Within HSE, Rb2NaInF6 (Fm-3m) is found to have a mean atomic volume of 17 Å3/atom.

Pb$_{3}$SnIn$_{4}$ (C222, #21) was studied in HSE, where its mean atomic volume equals 29 Å3/atom.

Within GFN1-xTB (tight binding), Ga2PAs (P3m1) is found to have a mean atomic volume of 23 Å3/atom.

TiSrF$_{6}$ (R$\bar{3}$, #148) was studied in mBEEF, where its mean atomic volume equals 20 Å3/atom.

Within LDA+SOC, Tl2Ga2Se3Te (R3m) is found to have a mean atomic volume of 27 Å3/atom.

MoN (P6$_{3}$/mmc, #194) (under 3 GPa) was studied in HSE, where its mean atomic volume equals 10 Å3/atom. When MoN (P63mc) at ambient pressure is measured, the volume is 10.01 Å³/atom (diffraction).

Within WC, Mg$_{3}$BN$_{3}$ (P6$_{3}$/mmc, #194) is found to have a mean atomic volume of 13 Å3/atom. Experiment gives it a volume of 12.46 Å³/atom (diffraction).

Zn$_{2}$C (P$\bar{3}$m1, #164) was studied in r²SCAN, where its mean atomic volume equals 13 Å3/atom.

Ba2Ca4SeS5 (C2/m) was studied in r²SCAN, where its mean atomic volume equals 27 Å3/atom.

Within GGA-PBEsol, PbCsO$_{6}$I (P312, #149) is found to have a mean atomic volume of 19 Å3/atom.

Cs2Rb2KNa3S4 (Fmm2) was studied in r²SCAN, where its mean atomic volume equals 31 Å3/atom.

Within mBEEF, VY$_{2}$AsO$_{8}$ (I$\bar{4}$m2, #119) is found to have a mean atomic volume of 13 Å3/atom.

V$_{4}$C$_{2}$SSe (P$\bar{6}$m2, #187) was studied in r²SCAN+SOC, where its mean atomic volume equals 12 Å3/atom.

Within GGA-PBEsol, Sc2HfTe4 (Cmmm) (+1% biaxial strain in the (001) plane) is found to have a mean atomic volume of 27 Å3/atom.

Within GGA-PBEsol, BeHgCd$_{2}$S$_{4}$ (R3m, #160) is found to have a mean atomic volume of 22 Å3/atom.

CsBrF (I4/mmm, #139) was studied in HSE, where its mean atomic volume equals 32 Å3/atom.

Within WC, half-Heusler PtTiGe (+1% axial strain in the [001] direction) is found to have a mean atomic volume of 18 Å3/atom.

Ag2In (Cmcm) (+0.75% biaxial strain in the (001) plane) was studied in HISS, where its mean atomic volume equals 19 Å3/atom.

Lu2NiZn (Amm2) was studied in GGA-PBEsol, where its mean atomic volume equals 19 Å3/atom.

Within DFT-LDA, Y$_{2}$TeSeH$_{2}$ (P$\bar{6}$m2, #187) is found to have a mean atomic volume of 17 Å3/atom.

ordered Mg$_{0.6}$Hg$_{0.4}$Te (R3m, #160) (under 1 GPa) was studied in HSE, where its mean atomic volume equals 34 Å3/atom.

Sr$_{3}$NF$_{3}$ (Pm$\bar{3}$m, #221) was studied in GGA-PBEsol, where its mean atomic volume equals 19 Å3/atom.

TaSc$_{2}$C$_{2}$ (C2/c, #15) was studied in r²SCAN, where its mean atomic volume equals 15 Å3/atom.

Within SCAN, HfRh2Zn (Fm-3m) is found to have a mean atomic volume of 15 Å3/atom.